Calculated properties

K2TaNbO6 (P4/mmm), neutral H interstitial, 40-atom cell | HSE (remark: doubtful) | net spin moment of the cell: 0.500 μB | largest spin moment on one atom: 0.150 μB
CaCdZn4Ge2 (No. 166), neutral missing Ge atom, 32-atom supercell, elemental reference states | r2SCAN+SOC (remark: doubtful: it includes the strain energy of another functional's geometry) | formation energy: 1.13 eV
cuprite Cu2O | GGA-PBE | volume: 13.2 Å³ per atom; vs experiment: volume 12.97 Å³/atom (diffraction)
cubic Cs3AlF6, (110) facet, film thickness 9.8 Å | r²SCAN | electron affinity: 1.21 eV
Zr2TiN3 (No. 164), Nb atom occupying a Ti lattice site, site fraction 1/4 | GGA-PBEsol | lattice constant a: 3.158 Å | lattice constant c: 7.693 Å | mean distance from the doped site to its 6 nearest neighbours: 2.204 Å | change in volume per atom: 0.795 %
zinc-blende AlAs (F-43m), Zn substituting for Al, 1 in 16 | LAK | calculated widest gap near the Fermi level: 2.085 eV | calculated gap between filled and empty levels: 0.000 eV; vs experiment: undoped AlAs (F-43m): band gap 2.17 eV (298 K)
Ca4P2O (No. 139), (100) facet, film thickness 11.3 Å | PBE+D3(BJ) (remark: doubtful: it includes the strain energy of another functional's geometry) | surface energy: 1.17 J/m²
Ta2NbCN2 (No. 38), (010) facet, film thickness 9.2 Å | GGA-PBEsol | work function: 4.55 eV